Calculated properties

When chalcopyrite MgSiP2 (space group I-42d) is calculated with PBE, the unit cell dimension a is 5.749 Å and the unit-cell parameter c is 10.260 Å. Experiment gives it a = 5.718 Å (chalcopyrite, 298 K).
We ran PBE on double perovskite strontium yttrium tantalate and found that its unit cell dimension a is 5.840 Å, its lattice parameter b is 5.928 Å, its unit-cell parameter c is 10.132 Å and its angle β between lattice vectors a and c is 124.99 deg.
When bixbyite In2O3 (space group Ia-3) is calculated with LAK, the unit cell dimension a is 10.249 Å. As measured, it has a = 10.121 Å (cubic bixbyite, single crystal, melt-grown).
When chalcopyrite cadmium tin arsenide is calculated with OFR2, the unit cell dimension a is 6.105 Å and the unit-cell parameter c is 11.962 Å. When it is measured, a = 6.092 Å (chalcopyrite, X-ray diffraction).
We ran revPBE on alpha-Ce3Al and found that its unit cell dimension a is 6.773 Å and its unit-cell parameter c is 5.371 Å. Measurements on it find a = 7.043, c = 5.451 Å (hexagonal, Ni3Sn type).
When PbCuAsS3 (space group Pmn21) is calculated with BLYP, the unit cell dimension a is 7.836 Å, the lattice parameter b is 8.655 Å and the unit-cell parameter c is 9.537 Å. Measurements on PbCuAsS3 (Pmn21) find a = 7.634, b = 8.076, c = 8.737 Å (diffraction, on the paper's own axes).
We ran rVV10 on perovskite barium tin oxide and found that its unit cell dimension a is 4.191 Å. Experimentally, BaSnO3 (Pm-3m) has a = 4.117 Å (cubic).
When trigonal ferrous bromide (space group P-3m1) is calculated with revPBE (remark: it relaxed far from the starting structure), the unit cell dimension a is 3.796 Å and the unit-cell parameter c is 8.653 Å. In experiments on it, a = 3.75, c = 6.18 Å (CdI2 type (C6)).
We ran PBE on rhombohedral barium chromate(V) (space group R-3m) and found that its unit cell dimension a is 5.804 Å and its unit-cell parameter c is 21.484 Å. In experiments on Ba3Cr2O8 (R-3m), a = 5.742, c = 21.387 Å (rhombohedral R-3m, hexagonal axes, 300 K, hexagonal setting, powder neutron diffraction).
When perovskite rubidium cobalt fluoride is calculated with PBE, the unit cell dimension a is 4.175 Å. Experimentally, it has a = 4.141 Å (cubic perovskite, 298 K).
We ran revPBE on scheelite SrWO4 (space group I41/a) and found that its unit cell dimension a is 5.550 Å and its unit-cell parameter c is 12.351 Å. Measurements on it find a = 5.414, c = 11.93 Å (powder, X-ray diffraction).
We ran r²SCANh on orthorhombic cobalt monoboride (space group Pnma) and found that its unit cell dimension a is 5.062 Å, its lattice parameter b is 3.045 Å and its unit-cell parameter c is 3.863 Å. Measurements on CoB (Pnma) find a = 5.247, b = 3.045, c = 3.954 Å (Guinier powder XRD, on the paper's own axes).
When orthorhombic copper(II) telluride is calculated with r²SCAN+D4, the unit cell dimension a is 3.241 Å, the lattice parameter b is 3.976 Å and the unit-cell parameter c is 7.089 Å. In experiments on it, a = 3.155, b = 4.092, c = 6.956 Å (diffraction, on the paper's own axes).
We ran BLYP on cesium-I and found that its unit cell dimension a is 6.291 Å. Experimentally, Cs (Im-3m) has a = 6.08 Å (bcc).
We ran LDA on α-MnS (space group Fm-3m) and found that its unit cell dimension a is 4.800 Å. Experiment gives it a = 5.21 Å (NaCl type (B1), 299 K).
We ran HSEsol on melilite-type strontium magnesium disilicate and found that its unit cell dimension a is 7.960 Å and its unit-cell parameter c is 5.119 Å. Experiment gives it a = 8.011, c = 5.164 Å (295 K, powder XRD).
We ran BEEF-vdW on rutile-type manganese difluoride and found that its unit cell dimension a is 4.990 Å and its unit-cell parameter c is 3.355 Å. As measured, it has a = 4.873, c = 3.31 Å (rutile).
We ran vdW-DF-cx on cubic trinickel silicide (space group Pm-3m) and found that its unit cell dimension a is 3.472 Å. As measured, it has a = 3.504 Å.
When jeppeite (potassium hexatitanate) is calculated with HSEsol, the unit cell dimension a is 15.489 Å, the lattice parameter b is 3.753 Å, the unit-cell parameter c is 9.035 Å and the angle β between lattice vectors a and c is 99.81 deg.
We ran PBE0 on α-zinc phosphide and found that its unit cell dimension a is 8.087 Å and its unit-cell parameter c is 11.397 Å. Experiment gives it a = 8.113, c = 11.47 Å (tetragonal, Zn3P2 type (D5_9), single crystal, single-crystal X-ray diffraction).
When LaIn3 (space group Pm-3m) is calculated with HSE06, the unit cell dimension a is 4.767 Å. Experiment gives it a = 4.739 Å.
When monoclinic Ba2ZnV2O8 (space group P2_1/c) is calculated with revTPSS, the unit cell dimension a is 7.946 Å, the lattice parameter b is 16.187 Å, the unit-cell parameter c is 6.175 Å and the angle β between lattice vectors a and c is 90.35 deg.
When B2 ScRu (space group Pm-3m) is calculated with r²SCAN0, the unit cell dimension a is 3.183 Å. Experimentally, ScRu (Pm-3m) has a = 3.203 Å (experimental lattice constant quoted from earlier work).
We ran r²SCAN on orthorhombic Ag2PdO2 (space group Immm) and found that its unit cell dimension a is 3.010 Å, its lattice parameter b is 4.554 Å and its unit-cell parameter c is 9.938 Å. Experiment gives Ag2PdO2 (Immm) a = 3.008, b = 4.555, c = 9.898 Å (diffraction, on the paper's own axes).
We ran r²SCANh on monoclinic WAl4 (space group Cm) and found that its unit cell dimension a is 5.234 Å, its lattice parameter b is 17.676 Å, its unit-cell parameter c is 5.195 Å and its angle β between lattice vectors a and c is 99.68 deg.
We ran vdW-DF2 on wurtzite-derived zinc silicon nitride and found that its unit cell dimension a is 5.353 Å, its lattice parameter b is 6.409 Å and its unit-cell parameter c is 5.147 Å. Experimentally, it has a = 5.246, b = 6.28, c = 5.022 Å (powder XRD, on the paper's own axes).
When C54-titanium disilicide is calculated with HSE06, the unit cell dimension a is 4.777 Å, the lattice parameter b is 8.227 Å and the unit-cell parameter c is 8.471 Å. Measurements on TiSi2 (Fddd) find a = 4.8, b = 8.268, c = 8.552 Å (diffraction, on the paper's own axes).
We ran LDA on monoclinic Cu6Sn5 and found that its unit cell dimension a is 10.795 Å, its lattice parameter b is 7.157 Å, its unit-cell parameter c is 9.673 Å and its angle β between lattice vectors a and c is 98.61 deg. Measurements on it find a = 11.022, b = 7.282, c = 9.827 Å (on the paper's own axes).
We ran PBE on NbSbO4 (space group Pna21) and found that its unit cell dimension a is 5.665 Å, its lattice parameter b is 5.044 Å and its unit-cell parameter c is 11.975 Å. As measured, it has a = 5.557, b = 4.932, c = 11.795 Å (diffraction, on the paper's own axes).
We ran HSE06 on rhombohedral lithium nitrate (space group R-3c) and found that its unit cell dimension a is 4.693 Å and its unit-cell parameter c is 15.287 Å. In the lab, LiNO3 (R-3c) shows a = 4.692, c = 15.206 Å (calcite type (NaNO3 structure), hexagonal cell, 293 K).
When LBO (lithium triborate) (space group Pna2_1) is calculated with LAK, the unit cell dimension a is 8.380 Å, the lattice parameter b is 7.357 Å and the unit-cell parameter c is 5.205 Å. Experimentally, LiB3O5 (Pna21) has a = 8.445, b = 7.365, c = 5.156 Å (273 K, diffraction, on the paper's own axes).
We ran r²SCAN+rVV10 on matlockite-type lead bromofluoride and found that its unit cell dimension a is 4.170 Å and its unit-cell parameter c is 7.556 Å. In the lab, it shows a = 4.18, c = 7.59 Å.